According to LDA, dyscrasite (Ag3Sb) [Pmm2, No. 25] has a cell volume per atom of 18.4 Å^3/atom. In the lab, Ag3Sb (Pmm2) shows a volume of 18.93 Å³/atom (diffraction).

According to LDA, chalcopyrite MgSiN2 has a cell volume per atom of 10.4 Å^3/atom.